Relaxed structures from a DFT study of Rh on Zr's site in ZrSiO4 (I41/amd)

They can include metastable forms and reference structures, such as a clean host or a free molecule. Learned potentials proposed many of the starting structures, and made any amorphous part.

A periodic cell (O168RhSi42Zr41, charge -5), relaxed in r2SCAN:
252
Lattice="-13.2452 0 5.988 -6.6226 -13.2452 0 3.3113 3.3113 14.9701" pbc="T T T"
O -4.347 -7.645 0.592
Si -3.289 -4.954 0.771
O -6.734 -10.475 1.2
O -6.627 -12.917 1.272
O -9.934 -12.814 1.819
O -3.325 -3.698 1.813
O -3.122 -6.072 1.939
Si -6.624 -4.95 2.239
Si -6.653 -11.637 2.27
Zr -3.312 -1.64 2.25
O -1.227 -1.691 2.693
O -5.391 -1.598 2.69
O -7.958 -8.273 2.902
O -5.258 -8.321 2.938
O -12.035 -11.611 3.308
O -7.835 -4.957 3.346
O -5.399 -4.978 3.332
O -7.857 -11.644 3.376
Zr -9.943 -11.563 3.744
Si -6.616 -8.291 3.74
Zr -9.931 -4.988 3.742
Si -6.62 -1.64 3.744
Zr -3.297 -4.954 3.763
O -9.999 -9.527 4.212
O -10.001 -7.024 4.211
O -3.24 -7.028 4.231
O -9.938 -2.886 4.173
O -3.315 -2.861 4.181
O -3.308 -0.422 4.182
O -13.208 -9.506 4.769
O -13.24 -7.058 4.798
O -6.614 -2.866 4.809
O -6.623 -0.433 4.832
O 0 -0.449 4.826
O -6.648 -9.507 4.869
O -6.624 -7.065 4.86
Zr -13.256 -11.576 5.226
Zr -6.636 -11.576 5.248
Si -9.982 -8.276 5.235
Zr -13.252 -4.971 5.234
Zr -6.62 -4.99 5.229
Si -9.931 -1.658 5.234
Si -3.31 -1.641 5.248
O -17.725 -11.765 5.649
O -15.311 -11.576 5.684
O -11.171 -11.608 5.671
O -8.723 -11.589 5.689
O -8.715 -4.958 5.675
O -4.53 -4.954 5.684
O -11.163 -4.946 5.679
O -2.079 -4.933 5.693
O -15.366 -8.414 6.214
O -11.193 -8.276 6.327
O -8.754 -8.276 6.313
O -4.531 -8.281 6.323
O -11.139 -1.673 6.32
O -8.71 -1.655 6.306
O -4.53 -1.647 6.319
O -2.088 -1.65 6.317
Si -16.549 -11.598 6.74
Si -9.953 -11.589 6.738
Zr -13.367 -8.288 6.695
Zr -6.646 -8.279 6.718
Si -9.937 -4.959 6.739
Zr -6.623 -1.654 6.731
Zr -13.245 -1.649 6.723
Si -3.309 -4.956 6.755
O -13.237 -10.373 7.151
O -6.636 -10.373 7.183
O -13.267 -6.189 7.166
O -6.633 -6.186 7.168
O -13.243 -3.752 7.16
O -6.627 -3.741 7.153
O -6.63 0.432 7.173
O 0 0.433 7.171
O -16.598 -10.388 7.824
O -9.953 -10.373 7.813
O -9.936 -6.178 7.809
O -3.312 -6.186 7.808
O -9.923 -3.743 7.815
O -3.315 -3.73 7.816
O -9.899 0.427 7.825
O -3.326 0.437 7.806
Si -13.253 -11.583 8.23
Zr -9.972 -8.273 8.21
Zr -3.323 -8.272 8.24
Zr -16.618 -8.218 8.235
Si -13.239 -4.966 8.235
Si -6.627 -4.96 8.227
Zr -9.938 -1.649 8.234
Si -0.005 1.652 8.244
Zr -3.308 -1.652 8.254
O -14.469 -8.279 8.639
O -7.866 -8.271 8.646
O -7.847 -1.671 8.644
O -12.029 -8.282 8.675
O -5.422 -8.301 8.654
O -12.014 -1.69 8.679
O -1.209 -1.651 8.65
O -5.409 -1.638 8.659
O -18.668 -11.615 9.339
O -14.469 -11.569 9.303
O -12.033 -11.583 9.304
O -12.007 -4.976 9.296
O -7.842 -4.958 9.3
O -5.402 -4.956 9.278
O -14.426 -4.909 9.346
O -1.23 1.641 9.306
O 1.218 1.658 9.31
Zr -16.576 -11.561 9.728
Zr -9.94 -11.587 9.731
Si -13.264 -8.277 9.717
Si -6.647 -8.288 9.72
Zr -9.913 -4.967 9.736
Si -13.243 -1.664 9.735
Si -6.635 -1.647 9.723
Si 0.008 -1.648 9.729
Zr -3.308 -4.96 9.772
O -3.343 -7.084 10.14
O -3.282 -0.414 10.117
O -16.481 -9.538 10.234
O -9.935 -9.499 10.153
O -9.935 -7.056 10.151
O -9.925 -2.87 10.161
O -3.314 -2.831 10.158
O -9.93 -0.431 10.155
O -13.264 -9.493 10.802
O -6.683 -9.519 10.777
O -13.264 -7.056 10.795
O -6.625 -7.065 10.784
O -13.228 -2.875 10.819
O -6.626 -2.862 10.79
O -6.691 -0.41 10.767
O 0.024 -0.422 10.786
Zr -13.261 -11.588 11.224
Si -16.55 -8.28 11.241
Si -9.931 -8.277 11.22
Si -3.324 -8.296 11.231
Zr -13.237 -4.964 11.227
Zr -6.548 -4.966 11.233
Si -9.926 -1.646 11.228
Si -3.319 -1.609 11.24
Zr -0.006 1.649 11.242
O -11.148 -4.964 11.636
O -8.711 -4.962 11.645
O -2.094 -4.98 11.564
O -4.5 -4.938 11.572
O -17.787 -11.602 11.668
O -15.339 -11.611 11.663
O -4.541 1.649 11.651
O -2.107 1.639 11.651
O 2.095 1.675 11.656
O -4.589 -8.448 12.215
O -4.607 -1.431 12.19
O -15.337 -8.271 12.331
O -11.162 -8.277 12.278
O -8.717 -8.274 12.294
O -11.151 -1.643 12.294
O -8.713 -1.647 12.303
O -2.066 -1.548 12.26
Zr -13.253 -8.276 12.716
Zr -6.597 -8.276 12.719
Si -9.928 -4.965 12.716
Zr -13.239 -1.653 12.724
Zr -6.596 -1.65 12.716
Zr -0.027 -1.703 12.738
Si -3.323 1.636 12.733
Si -9.939 1.65 12.726
Si -3.24 -4.917 12.784
O -13.251 -10.364 13.146
O -6.657 -10.384 13.137
O -13.229 -6.184 13.139
O -6.635 -6.18 13.117
O -13.223 -3.744 13.144
O -6.617 -3.74 13.123
O 0.013 0.434 13.148
O -6.655 0.454 13.137
O -3.544 -3.438 13.373
O -3.734 -6.365 13.467
O -16.561 -10.375 13.793
O -9.945 -10.357 13.769
O -9.968 -6.195 13.771
O -9.965 -3.733 13.77
O -9.942 0.435 13.804
O -3.314 0.448 13.832
Zr -9.931 -8.274 14.208
Si -13.234 -4.966 14.218
Si -6.624 -4.963 14.217
Zr -9.928 -1.66 14.22
Si -6.632 1.661 14.219
Si -0.004 1.651 14.219
Zr -3.294 -8.159 14.282
Zr -3.321 -1.735 14.29
O -14.464 -8.288 14.631
O -12.029 -8.298 14.622
O -5.442 -8.334 14.618
O -12.022 -1.646 14.637
O -5.443 -1.582 14.62
O -7.863 -8.271 14.653
O -7.862 -1.646 14.657
O -1.189 -1.632 14.661
Rh -2.343 -5.613 14.755
O -7.932 -4.96 15.186
O -14.466 -4.964 15.257
O -12.015 -4.965 15.28
O -5.492 -4.958 15.332
O -7.852 1.657 15.288
O -5.414 1.67 15.289
O -1.22 1.679 15.293
O 1.217 1.656 15.29
Si -13.246 -8.291 15.7
Si -6.628 -8.283 15.713
Zr -9.916 -4.962 15.721
Si -6.63 -1.634 15.717
Zr -9.935 1.664 15.724
Zr -3.31 1.654 15.712
O -16.517 -9.507 16.12
O -9.941 -9.493 16.124
O -9.951 -7.063 16.137
O -9.938 -2.853 16.128
O -3.358 -2.757 16.084
O -9.943 -0.423 16.151
O -3.306 -0.316 16.258
O -13.238 -7.063 16.74
O -13.247 -9.505 16.774
O -6.644 -7.083 16.803
O -13.238 -2.869 16.774
O -6.639 -2.836 16.801
O -6.627 -0.413 16.79
Zr -6.48 -4.962 17.14
Si -9.942 -8.285 17.205
Zr -13.233 -4.977 17.225
Si -9.943 -1.648 17.217
Zr -6.618 1.664 17.225
O -8.676 -4.954 17.607
O -11.109 -4.931 17.604
O -8.716 1.659 17.64
O -4.535 1.697 17.653
O -15.328 -8.268 18.257
O -11.155 -8.311 18.279
O -11.161 -1.658 18.285
O -8.723 -1.644 18.287
Zr -13.261 -8.247 18.706
Si -9.893 -4.96 18.678
Si -9.931 1.677 18.725
O -13.069 -6.202 19.017
O -13.256 -3.771 19.096
O -6.599 2.855 19.118
O -9.939 0.427 19.768
O -9.903 2.868 19.814
Si -13.478 -5.026 20.201
O -12.012 -1.654 20.64

A periodic cell (O64RhSi16Zr15, charge -5), relaxed in r2SCAN with forces of up to 0.25 eV/Å left:
96
Lattice="6.6226 -6.6226 5.988 6.6226 6.6226 5.988 -6.6226 -6.6226 5.988" pbc="T T T"
O -1.245 -1.664 2.71
O 1.229 -1.609 2.678
Si 0.004 -1.651 3.739
Zr 3.292 1.676 3.721
O 3.287 -2.865 4.13
O 3.345 -0.436 4.174
O 0.037 -2.892 4.782
O 0.023 -0.452 4.823
Zr -0.011 -4.978 5.224
Si 3.3 -1.673 5.238
O -4.398 -5.209 5.456
O 4.479 -4.999 5.588
O 4.513 1.67 5.629
O 2.072 -4.976 5.665
O -2.071 -4.943 5.681
O 2.084 1.665 5.672
O 2.041 -1.634 6.263
O 4.448 -1.758 6.352
Si 3.32 -4.976 6.713
Si -3.376 -4.941 6.702
Zr 0 -1.644 6.741
Si 3.317 1.655 6.712
Zr 6.601 5.044 6.723
O 7.713 -4.124 7.072
Rh 6.094 -2.963 7.115
O 6.628 0.559 7.094
O -0.009 -6.171 7.154
O 0.015 -3.74 7.15
O 6.629 2.997 7.228
O 6.491 -6.219 7.258
O -3.394 -6.163 7.797
O 3.333 -6.207 7.774
O 3.212 -3.787 7.817
O -3.152 -3.748 7.797
O 3.329 0.434 7.767
O 3.338 2.881 7.771
Zr -3.312 -8.257 8.21
Zr 3.302 -8.285 8.218
Si -0.006 -4.952 8.233
Si 6.597 -4.83 8.211
Zr 3.372 -1.672 8.205
Si 6.637 1.696 8.204
O -1.233 -8.244 8.586
O 1.226 -8.219 8.558
O -1.223 -1.634 8.632
O 1.218 -1.646 8.664
O 5.298 -1.438 8.816
O 8.015 -1.595 8.925
O -1.243 -4.943 9.268
O 1.232 -4.943 9.271
O 5.419 1.672 9.302
O 7.852 1.661 9.301
O 5.386 -5.09 9.395
O 7.797 -4.987 9.402
Si 0.011 -8.248 9.678
Zr 3.322 -4.986 9.724
Si 6.621 -1.652 9.68
Si -0.018 -1.641 9.734
Zr 3.319 1.612 9.686
Zr 9.965 1.631 9.72
O 3.292 -9.509 10.129
O 3.283 -7.074 10.126
O 3.281 -0.47 10.108
O 3.313 -2.904 10.166
O 9.996 -2.905 10.168
O 10.023 -0.425 10.167
O 0.068 -9.613 10.456
O -0.01 -6.951 10.58
O -0.017 -2.883 10.785
O 6.551 -2.866 10.797
O -0.035 -0.426 10.813
O 6.622 -0.433 10.834
Si 3.32 -8.289 11.219
Zr 6.605 -4.974 11.208
Si 3.292 -1.655 11.198
Si 9.95 -1.661 11.194
Zr -0.007 -5.068 11.26
Zr 0.078 -11.422 11.366
O 2.102 -4.944 11.623
O 4.522 -4.973 11.679
O 4.627 -8.275 12.189
O 8.712 -1.665 12.242
O 2.198 -8.266 12.34
O 11.134 -1.673 12.311
O 2.082 -1.645 12.28
O 4.505 -1.621 12.274
Si 3.29 -4.954 12.72
Zr 6.614 -1.644 12.675
O 6.621 -6.172 13.117
O 6.616 -3.728 13.129
O 3.297 -6.16 13.791
O 3.273 -3.713 13.76
Zr 3.221 -8.28 14.144
Si 6.621 -4.955 14.207
O 5.352 -4.989 15.187
O 7.898 -5.007 15.173

A periodic cell (O168RhSi42Zr41, charge -5), relaxed in r2SCAN:
252
Lattice="-13.2452 0 5.988 -6.6226 -13.2452 0 3.3113 3.3113 14.9701" pbc="T T T"
O -4.417 -8.257 0.363
Si -3.304 -4.958 0.754
O -5.514 -10.765 1.112
Rh -7.128 -9.578 1.11
O -6.76 -12.851 1.314
O -9.92 -12.829 1.821
O -3.271 -6.152 1.845
O -3.326 -3.732 1.822
Si -6.653 -11.437 2.24
Si -6.628 -4.961 2.246
Zr -3.316 -1.648 2.258
O -1.248 -1.696 2.715
O -5.397 -1.619 2.691
O -5.247 -8.207 2.943
O -7.98 -8.05 2.909
O -12.032 -11.622 3.329
O -7.845 -4.953 3.346
O -5.411 -4.963 3.344
O -7.863 -11.689 3.435
O -5.461 -11.607 3.443
Si -6.627 -8.263 3.726
Zr -3.317 -4.983 3.745
Si -6.626 -1.644 3.748
Zr -9.914 -11.588 3.758
Zr -9.936 -4.986 3.75
O -9.96 -9.504 4.204
O -10.046 -7.02 4.232
O -3.22 -7.007 4.234
O -9.946 -2.896 4.181
O -3.328 -2.883 4.187
O -3.332 -0.442 4.19
O -13.195 -9.487 4.805
O -13.194 -7.029 4.804
O -6.628 -2.862 4.821
O -6.639 -0.432 4.832
O -6.676 -9.474 4.853
O -6.608 -7.051 4.881
O -0.008 -0.466 4.862
Zr -13.273 -11.568 5.244
Zr -6.647 -11.575 5.235
Zr -6.626 -4.987 5.239
Zr -13.245 -4.932 5.246
Si -9.938 -1.657 5.231
Si -9.957 -8.27 5.251
Si -3.324 -1.662 5.253
O -17.636 -11.845 5.459
O -15.315 -11.555 5.703
O -11.18 -11.595 5.688
O -8.737 -11.586 5.721
O -8.719 -4.961 5.684
O -4.533 -4.951 5.681
O -11.162 -4.928 5.683
O -2.078 -4.927 5.687
O -15.227 -8.257 6.204
O -8.738 -8.254 6.329
O -4.519 -8.277 6.317
O -4.541 -1.656 6.33
O -2.104 -1.66 6.327
O -11.156 -1.636 6.306
O -8.726 -1.643 6.317
O -11.157 -8.289 6.351
Si -16.63 -11.553 6.721
Zr -13.258 -8.26 6.746
Zr -6.629 -8.271 6.714
Si -3.31 -4.953 6.74
Si -9.942 -4.945 6.748
Zr -13.273 -1.552 6.744
Zr -6.637 -1.646 6.735
Si -9.968 -11.584 6.758
O -13.23 -10.36 7.18
O -6.635 -10.357 7.188
O -13.23 -6.157 7.167
O -6.634 -6.177 7.183
O -13.248 -3.711 7.164
O -6.638 -3.733 7.166
O -6.628 0.436 7.179
O -0.009 0.432 7.186
O -16.378 -10.372 7.831
O -9.96 -10.368 7.835
O -9.948 -6.166 7.822
O -3.307 -6.179 7.8
O -9.935 -3.726 7.821
O -3.318 -3.735 7.814
O -3.342 0.439 7.83
O -10.013 0.462 7.812
Si -13.262 -11.583 8.243
Si -6.633 -11.584 8.241
Zr -16.666 -8.282 8.163
Zr -9.946 -8.269 8.236
Zr -3.317 -8.273 8.233
Si -6.634 -4.952 8.236
Si -13.244 -4.93 8.23
Zr -9.961 -1.616 8.231
Zr -3.323 -1.65 8.252
O -14.474 -8.252 8.634
O -12.025 -8.262 8.692
O -7.859 -8.269 8.654
O -5.413 -8.276 8.655
O -12.03 -1.653 8.683
O -5.421 -1.655 8.666
O -7.86 -1.649 8.661
O -1.224 -1.65 8.663
O -14.462 -11.619 9.332
O -12.035 -11.582 9.316
O -14.453 -4.935 9.316
O -12.024 -4.948 9.309
O -7.851 -4.948 9.31
O -5.408 -4.948 9.292
O -1.234 1.649 9.311
O 1.213 1.661 9.31
Zr -16.607 -11.553 9.725
Zr -9.947 -11.586 9.746
Si -13.281 -8.268 9.722
Si -6.636 -8.277 9.722
Zr -9.932 -4.951 9.739
Zr -3.307 -4.963 9.733
Si -13.256 -1.652 9.744
Si -6.643 -1.655 9.736
Si 0.001 -1.647 9.729
O -3.312 -7.057 10.129
O -3.323 -2.848 10.145
O -3.321 -0.426 10.149
O -16.498 -9.519 10.206
O -9.929 -9.494 10.164
O -9.927 -7.048 10.163
O -9.939 -2.864 10.166
O -9.929 -0.425 10.159
O -13.268 -9.49 10.8
O -6.668 -9.51 10.776
O -13.263 -7.053 10.805
O -6.645 -7.047 10.777
O -13.234 -2.88 10.814
O -6.647 -2.875 10.805
O -6.641 -0.435 10.803
O 0.014 -0.423 10.791
Si -16.542 -8.268 11.224
Si -9.926 -8.272 11.231
Si -3.31 -8.277 11.222
Zr -13.25 -4.961 11.225
Zr -6.596 -4.973 11.236
Si -9.93 -1.64 11.233
Si -3.317 -1.64 11.241
Zr -6.644 1.652 11.224
Zr -0.007 1.66 11.233
O -11.154 -4.965 11.649
O -4.526 -4.946 11.591
O -2.08 -4.903 11.568
O -17.785 -11.594 11.691
O -15.337 -11.608 11.669
O -8.717 -4.951 11.661
O -4.542 1.643 11.659
O -2.108 1.632 11.655
O 2.09 1.688 11.653
O -4.589 -8.337 12.189
O -15.332 -8.279 12.324
O -11.158 -8.277 12.284
O -8.714 -8.274 12.306
O -11.15 -1.641 12.306
O -8.713 -1.65 12.307
O -4.567 -1.6 12.261
O -2.064 -1.603 12.257
Zr -13.248 -8.277 12.719
Zr -6.579 -8.292 12.726
Si -9.938 -4.963 12.73
Si -3.289 -4.948 12.694
Zr -6.604 -1.662 12.735
Zr -0.017 -1.664 12.726
Zr -13.248 -1.645 12.725
Si -3.323 1.618 12.742
Si -9.935 1.651 12.734
O -6.663 -10.396 13.13
O -13.229 -6.181 13.143
O -6.63 -6.187 13.129
O -13.225 -3.74 13.148
O -6.644 0.438 13.148
O 0.009 0.433 13.146
O -13.249 -10.37 13.15
O -6.593 -3.756 13.164
O -3.236 -6.32 13.456
O -3.324 -3.634 13.575
O -16.547 -10.372 13.801
O -9.946 -10.377 13.782
O -9.957 -6.19 13.788
O -9.964 -3.735 13.789
O -9.933 0.436 13.813
O -3.318 0.414 13.821
Zr -9.917 -8.285 14.217
Si -13.23 -4.961 14.216
Si -6.629 -4.991 14.238
Zr -9.935 -1.652 14.228
Si -0.011 1.648 14.223
Si -6.631 1.654 14.221
Zr -3.309 -1.789 14.299
Zr -3.23 -8.121 14.373
O -5.46 -8.358 14.574
O -14.456 -8.277 14.638
O -12.02 -8.277 14.617
O -12.028 -1.645 14.642
O -5.434 -1.632 14.64
O -1.192 -1.634 14.634
O -7.863 -8.286 14.665
O -7.86 -1.654 14.657
O -7.915 -4.947 15.228
O -14.461 -4.96 15.26
O -12.018 -4.957 15.292
O -5.411 1.649 15.288
O 1.198 1.639 15.301
O -7.85 1.655 15.293
O -1.23 1.661 15.292
O -5.49 -5.061 15.367
Si -13.23 -8.277 15.701
Si -6.609 -8.291 15.717
Zr -9.924 -4.967 15.736
Si -6.634 -1.657 15.727
Zr -3.315 1.639 15.716
Zr -9.939 1.679 15.73
O -16.564 -9.489 16.1
O -9.943 -9.497 16.135
O -9.941 -7.062 16.144
O -9.945 -2.857 16.145
O -3.317 -2.787 16.107
O -9.944 -0.421 16.152
O -3.308 -0.35 16.233
O -13.194 -9.512 16.746
O -13.213 -7.045 16.747
O -6.722 -7.099 16.82
O -13.232 -2.869 16.775
O -6.661 -2.862 16.805
O -6.628 -0.429 16.792
Si -9.923 -8.284 17.216
Zr -13.248 -4.968 17.215
Zr -6.549 -4.983 17.209
Si -9.941 -1.641 17.223
Zr -6.616 1.652 17.217
O -8.705 -4.958 17.619
O -8.721 1.69 17.648
O -4.529 1.668 17.642
O -11.139 -4.951 17.653
O -15.269 -8.345 18.159
O -11.143 -8.274 18.286
O -11.163 -1.649 18.288
O -8.72 -1.626 18.289
Zr -13.244 -8.3 18.677
Si -9.903 -4.946 18.713
Si -9.941 1.702 18.735
O -13.243 -6.181 19.105
O -13.237 -3.745 19.107
O -6.547 2.822 19.078
O -9.944 0.445 19.763
O -9.963 2.89 19.826
Si -13.222 -4.964 20.203
O -12.014 -1.649 20.643

A periodic cell (O64RhSi16Zr15, charge +3), relaxed in HSE06 with forces of up to 0.18 eV/Å left:
96
Lattice="6.6226 -6.6226 5.988 6.6226 6.6226 5.988 -6.6226 -6.6226 5.988" pbc="T T T"
O -1.199 -1.669 2.653
O 1.224 -1.648 2.676
Si -0.001 -1.657 3.74
Zr 3.32 1.64 3.753
O 3.391 -2.865 4.164
O 3.367 -0.439 4.184
O -0.016 -2.854 4.844
O -0.02 -0.456 4.832
Si 3.409 -1.66 5.237
Zr -0.002 -4.96 5.268
O -4.55 -4.916 5.675
O -2.111 -4.935 5.671
O 2.105 -4.907 5.651
O 4.548 -4.94 5.651
O 2.133 1.635 5.662
O 4.589 1.582 5.673
O 2.19 -1.668 6.325
O 4.687 -1.636 6.329
Si 3.328 -4.934 6.723
Zr 0.094 -1.666 6.692
Si 3.353 1.625 6.74
Si -3.328 -4.932 6.751
Zr 6.649 4.993 6.771
O 0.046 -6.166 7.149
O 6.629 2.769 7.139
O 6.622 -6.057 7.154
O -0.031 -3.725 7.163
O 6.612 -3.539 7.218
Rh 6.438 -1.638 7.205
O 6.56 0.273 7.214
O -3.315 -6.16 7.829
O 3.319 -6.15 7.791
O -3.359 -3.721 7.848
O 3.371 -3.705 7.801
O 3.365 0.395 7.81
O 3.359 2.844 7.811
Zr -3.284 -8.27 8.237
Zr 3.33 -8.278 8.174
Si 0.018 -4.958 8.225
Si 6.63 -4.889 8.267
Zr 3.242 -1.647 8.3
Si 6.605 1.611 8.271
O 1.24 -8.413 8.551
O -1.171 -1.654 8.614
O 1.22 -1.668 8.645
O 7.814 -1.644 8.607
O -1.18 -8.154 8.673
O 5.39 -1.678 8.793
O -1.174 -5.023 9.336
O 1.235 -4.893 9.298
O 5.417 -4.895 9.329
O 7.847 -4.912 9.324
O 5.397 1.626 9.336
O 7.83 1.614 9.316
Si 0.059 -8.478 9.642
Zr 3.33 -4.939 9.713
Si 0.017 -1.658 9.734
Zr 3.294 1.665 9.74
Zr 9.942 1.666 9.729
Si 6.683 -1.659 9.834
O 3.267 -7.027 10.047
O 3.155 -9.473 10.12
O 3.298 -2.855 10.173
O 10.001 -2.875 10.185
O 3.297 -0.436 10.175
O 9.957 -0.447 10.176
O -0.104 -9.712 10.582
O 0.521 -7.212 10.724
O 0.005 -2.873 10.811
O 0.019 -0.477 10.83
O 6.676 -0.432 10.84
O 6.696 -2.877 10.854
Si 3.055 -8.207 11.095
Zr -0.006 -11.63 11.156
Zr 0.036 -4.88 11.181
Zr 6.627 -4.978 11.261
Si 9.978 -1.656 11.258
Si 3.315 -1.646 11.261
O 1.359 -7.903 11.682
O 2.08 -4.989 11.658
O 4.516 -5.004 11.65
O 2.099 -1.654 12.336
O 4.544 -1.651 12.321
O 8.751 -1.653 12.298
O 11.197 -1.65 12.318
O 4.018 -8.264 12.353
Si 3.304 -4.989 12.738
Zr 6.646 -1.656 12.747
O 6.64 -6.236 13.105
O 6.584 -3.792 13.158
O 3.225 -6.207 13.819
O 3.33 -3.762 13.812
Si 6.615 -5.034 14.205
Zr 3.435 -8.269 14.354
O 5.384 -5.136 15.251
O 7.85 -5.077 15.257

A periodic cell (O64RhSi16Zr15, charge +2, net moment 3 μB), relaxed in HSE06 with forces of up to 0.19 eV/Å left:
96
Lattice="6.6226 -6.6226 5.988 6.6226 6.6226 5.988 -6.6226 -6.6226 5.988" pbc="T T T"
O -1.212 -1.659 2.669
O 1.212 -1.659 2.668
Si 0 -1.66 3.747
Zr 3.311 1.648 3.752
O 3.38 -2.874 4.179
O 3.382 -0.445 4.179
O 0 -2.87 4.831
O 0 -0.451 4.832
Zr 0.001 -4.958 5.258
Si 3.424 -1.66 5.253
O -4.54 -4.97 5.671
O -2.101 -4.963 5.664
O 2.101 -4.963 5.664
O 4.54 -4.97 5.671
O 2.102 1.644 5.665
O 4.54 1.653 5.671
O 2.194 -1.659 6.328
O 4.677 -1.658 6.355
Si -3.317 -4.967 6.744
Si 3.318 -4.968 6.744
Zr 0.001 -1.659 6.713
Si 3.318 1.649 6.745
Zr 6.622 4.967 6.759
Rh 6.623 -1.668 7.082
O 6.623 0.319 7.144
O 0 -6.177 7.163
O 6.623 -6.106 7.154
O 0 -3.737 7.16
O 6.623 -3.644 7.155
O 6.623 2.786 7.155
O -3.314 -6.181 7.827
O 3.314 -6.182 7.827
O -3.327 -3.743 7.816
O 3.327 -3.743 7.816
O 3.327 0.425 7.816
O 3.315 2.863 7.828
Zr -3.316 -8.282 8.232
Zr 3.316 -8.282 8.231
Si 0 -4.959 8.233
Si 6.623 1.585 8.248
Si 6.623 -4.912 8.254
Zr 3.245 -1.66 8.25
O -1.215 -8.286 8.617
O 1.215 -8.286 8.618
O -1.203 -1.658 8.645
O 1.204 -1.658 8.645
O 5.443 -1.659 8.66
O 7.804 -1.659 8.66
O -1.211 -4.955 9.318
O 1.211 -4.954 9.319
O 5.407 -4.928 9.318
O 7.839 -4.928 9.318
O 5.408 1.604 9.315
O 7.838 1.604 9.315
Si 0 -8.294 9.666
Zr 3.312 -4.974 9.738
Si 0 -1.655 9.735
Zr 3.311 1.656 9.74
Zr 9.934 1.656 9.742
Si 6.623 -1.661 9.812
O 3.313 -2.867 10.146
O 9.933 -2.867 10.147
O 3.313 -0.451 10.146
O 9.933 -0.451 10.146
O 3.243 -9.496 10.167
O 3.24 -7.068 10.167
O -0.001 -9.517 10.714
O -0.001 -7.028 10.678
O 0 -2.862 10.821
O 6.623 -2.882 10.829
O 0 -0.449 10.821
O 6.623 -0.439 10.83
Zr 0 -11.632 11.213
Si 3.199 -8.282 11.242
Zr 6.623 -4.986 11.247
Zr -0.001 -4.915 11.216
Si 3.302 -1.659 11.236
Si 9.944 -1.659 11.236
O 2.083 -4.97 11.659
O 4.521 -4.979 11.652
O 1.944 -8.28 12.342
O 4.428 -8.282 12.318
O 2.081 -1.659 12.309
O 4.522 -1.659 12.303
O 8.723 -1.66 12.302
O 11.164 -1.659 12.309
Si 3.305 -4.974 12.733
Zr 6.623 -1.66 12.733
O 6.623 -6.204 13.148
O 6.623 -3.766 13.149
O 3.295 -6.198 13.804
O 3.307 -3.76 13.816
Zr 3.379 -8.282 14.24
Si 6.623 -4.983 14.221
O 5.411 -4.985 15.305
O 7.834 -4.985 15.306

A periodic cell (O64RhSi16Zr15, charge +1, net moment 2 μB), relaxed in HSE06:
96
Lattice="6.6226 -6.6226 5.988 6.6226 6.6226 5.988 -6.6226 -6.6226 5.988" pbc="T T T"
O -1.218 -1.661 2.66
O 1.218 -1.661 2.661
Si 0 -1.661 3.729
Zr 3.321 1.649 3.751
O 3.383 -2.874 4.184
O 3.384 -0.445 4.183
O 0 -2.869 4.817
O 0 -0.453 4.819
Zr 0.001 -4.958 5.257
Si 3.434 -1.659 5.258
O -4.535 -4.97 5.662
O -2.101 -4.962 5.666
O 2.101 -4.962 5.666
O 4.535 -4.97 5.662
O 2.1 1.643 5.667
O 4.533 1.652 5.661
O 2.193 -1.659 6.324
O 4.671 -1.659 6.373
Si -3.321 -4.966 6.742
Si 3.321 -4.966 6.741
Zr 0.001 -1.659 6.701
Si 3.321 1.648 6.741
Zr 6.623 4.96 6.733
O 0 -3.728 7.137
Rh 6.625 -1.673 7.107
O 0 -6.163 7.165
O 6.623 -6.102 7.15
O 6.623 -3.638 7.176
O 6.623 0.304 7.171
O 6.623 2.775 7.151
O -3.316 -6.179 7.826
O 3.316 -6.179 7.826
O -3.341 -3.74 7.811
O 3.34 -3.741 7.811
O 3.337 0.423 7.812
O 3.317 2.86 7.826
Zr -3.294 -8.283 8.239
Zr 3.294 -8.282 8.24
Si 0 -4.938 8.227
Zr 3.247 -1.66 8.247
Si 6.623 1.589 8.249
Si 6.623 -4.923 8.254
O -1.211 -8.286 8.636
O 1.211 -8.286 8.636
O -1.203 -1.659 8.64
O 1.204 -1.659 8.64
O 5.445 -1.661 8.682
O 7.802 -1.662 8.683
O -1.227 -4.899 9.285
O 1.227 -4.899 9.285
O 5.406 -4.931 9.321
O 7.84 -4.932 9.321
O 5.406 1.605 9.319
O 7.839 1.605 9.319
Si 0 -8.274 9.744
Zr 3.302 -4.974 9.738
Si 0.001 -1.658 9.742
Zr 3.303 1.657 9.738
Zr 9.941 1.657 9.739
Si 6.623 -1.661 9.837
O 3.326 -2.865 10.146
O 9.92 -2.865 10.147
O 3.324 -0.452 10.147
O 9.922 -0.452 10.147
O 3.24 -9.497 10.172
O 3.238 -7.067 10.171
O 0 -9.563 10.699
O 0 -6.967 10.663
O 0 -2.867 10.819
O 6.623 -2.886 10.847
O 0 -0.446 10.817
O 6.623 -0.436 10.847
Zr 0 -11.559 11.187
Si 3.19 -8.282 11.246
Zr 0 -5.006 11.182
Zr 6.622 -4.986 11.247
Si 3.311 -1.659 11.239
Si 9.935 -1.659 11.239
O 2.089 -4.97 11.648
O 4.523 -4.98 11.655
O 4.429 -8.282 12.313
O 2.092 -1.659 12.307
O 4.529 -1.659 12.311
O 8.717 -1.659 12.31
O 11.154 -1.66 12.308
O 1.95 -8.282 12.36
Si 3.302 -4.975 12.729
Zr 6.623 -1.66 12.79
O 6.623 -6.212 13.13
O 6.623 -3.778 13.151
O 3.284 -6.2 13.8
O 3.306 -3.763 13.815
Zr 3.378 -8.282 14.237
Si 6.623 -4.998 14.216
O 5.399 -5.027 15.28
O 7.846 -5.027 15.28
